Calculated properties

Task: estimate the DFT-PBE result for R8 silicon in R-3, rhombohedral (uniaxial [0001] strain of +1%, laterally clamped).
Answer: energy relative to the unstrained structure 0.746 meV atom⁻¹ and σ (uniaxial, tension positive) 1.320 GPa

Task: estimate the DFT-r2SCAN result for Nb2CuAl in Pmmm, orthorhombic.
Answer: D_calc 7.282 g/cc, average nearest-neighbor distance 2.743 Å, lattice parameter a 2.844 Å, unit-cell parameter b 4.005 Å, c 5.531 Å and average of the 12 shortest interatomic distances from the Nb site 2.814 Å

Task: estimate the PBE0 result for Al2AsP in P3m1.
Answer: calculated minimum direct band gap 3.401 eV

Q: What does DFT-PBEsol give for L11 NiCu (P = 1.5 GPa)?
A: The near-Fermi-level density of states (DOS, window half-width ≈ 0.2 eV) is 0.856 states/eV per atom and the mean Fermi velocity ⟨vF⟩ is 3.485 10⁵ m/s.

Task: estimate the DFT-PBE result for ε-dititanium nitride in P42/mnm, tetragonal (uniaxially strained by +3% along [100]).
Answer: near-Fermi-level density of states (DOS, window half-width ≈ 0.2 eV) 0.497 states/eV per atom, energy relative to the unstrained structure 5.990 meV atom⁻¹ and σ (uniaxial, tension positive) 5.239 GPa

Q: What does r2SCAN+rVV10 give for a sheet of Zn2SeTe?
A: The work function Φ is 4.7 eV.

Q: What does DFT-HSE06 give for CuAlTi2O6 in R3, rhombohedral?
A: The calculated band gap is 2.2 eV.

Task: estimate the DFT-PBE result for alpha-diplatinum silicide (P = 5 GPa).
Answer: near-Fermi-level density of states (DOS, window half-width ≈ 0.2 eV) 0.252 states/eV per atom, mean Fermi velocity ⟨vF⟩ 10.37 10⁵ m/s, direction-averaged ωp 7.178 eV, bare in-plane plasma frequency ωp,ab 5.997 eV, free-carrier plasma energy in the c direction 9.091 eV and ⟨ρλ⟩ (orientational average) 10.96 10⁻¹⁶ Ω m²

Task: estimate the rev-vdW-DF2 result for MgSn2GeO4 in Cm, monoclinic.
Answer: lattice parameter a 4.823 Å, unit-cell parameter b 4.492 Å, c 11.45 Å, D_calc 5.415 g/cc, average nearest-neighbor distance 2.026 Å and lattice parameter β (conventional cell) 99.94 degrees

Q: What does DFT-PBEsol give for CaCuO2 in P4/mmm, tetragonal?
A: The near-Fermi-level density of states (DOS, window half-width ≈ 0.2 eV) is 0.176 states/eV per atom and the mean Fermi velocity ⟨vF⟩ is 6.695 10⁵ m/s.

Q: What does MACE-MPA-0 (machine-learned potential) give for InAlO3 in Pm-3m?
A: The Hill shear modulus is 76.20 GPa, the E_Hill is 194.7 GPa, the c11 is 238.7 GPa, the c12 is 99.78 GPa, the c44 is 81.04 GPa and the νH is 0.278.

Q: What does PW91 give for Sr2ScReO6 in Fm-3m (remark: doubtful)?
A: The net magnetic moment μ is 0.1 μB per atom.

Task: estimate the GW (G₀W₀@PBE) result for Ga4TeSe2S in P3m1.
Answer: calculated minimum direct band gap 1.383 eV

Q: What does DFT-r2SCAN give for ZnI2O6 in P21, monoclinic (+1.5% biaxial (001) strain at constant perpendicular cell length)?
A: The energy relative to the unstrained structure is 1.257 meV atom⁻¹ and the mean biaxial stress (tension positive) is 1.266 GPa.

Task: estimate the DFT-PBEsol result for W3Mo5N8 in Cm, monoclinic (-1% (001) biaxial strain).
Answer: calculated band gap 0.0 eV

Q: What does DFT (LDA) give for MoAg in P4/mmm, tetragonal (+1.2% (001) biaxial strain) (remark: doubtful)?
A: The energy relative to the unstrained structure is 5.427 meV atom⁻¹.

Q: What does DFT-PBE give for 1T-platinum diselenide (+0.5% (0001) biaxial strain)?
A: The calculated band gap is 0.0 eV.
In experiments on PtSe2 (1T, P-3m1), the band gap is 0.62 eV (film, bilayer, scanning tunneling spectroscopy).

Task: estimate the MACE-MPA-0 (machine-learned potential) result for RuCoNi2Ge4 in Pm (+1.5% biaxial strain in the (001) plane).
Answer: energy relative to the unstrained structure 4.564 meV atom⁻¹ and mean biaxial stress (tension positive) 3.358 GPa

Q: What does revPBE give for Mn3AlC in Pm-3m, cubic (uniaxially strained by -2.4% along [110])?
A: The net magnetic moment μ is 0.8 μB per atom.
When unstrained Mn3AlC (Pm-3m) is measured, the saturation moment per atom is 0.726 μB (powder, 77 K, Faraday balance).

Task: estimate the DFT-r2SCAN result for Fe2HfTiO6 in R3, rhombohedral (P = 4.5 GPa).
Answer: near-Fermi-level density of states (DOS, window half-width ≈ 0.2 eV) 0.641 states/eV per atom, spin polarisation in the vicinity of the Fermi level -41.61 % and maximum site-projected spin moment 2.292 μB

Task: estimate the LDA+SOC result for platinum (Pt).
Answer: near-Fermi-level density of states (DOS, window half-width ≈ 0.2 eV) 1.533 states/eV per atom and mean Fermi velocity ⟨vF⟩ 4.228 10⁵ m/s

Task: estimate the DFT-PBE result for H-phase Ti2AlC (P = 12 GPa).
Answer: lowest optical-branch frequency at the BZ center (negative for an imaginary mode) 107.2 cm⁻¹

Task: estimate the DFT-PBE result for beta-silicon nitride (remark: doubtful).
Answer: heat of formation -1.1 eV atom⁻¹
In experiments on Si3N4 (P63/m), the formation enthalpy is -828 kJ/mol (powder, 298.15 K, fluorine combustion calorimetry).

Q: What does DFT-PBE give for FeTaS4 in Cmmm?
A: The volume per atom is 18 Å³/atom.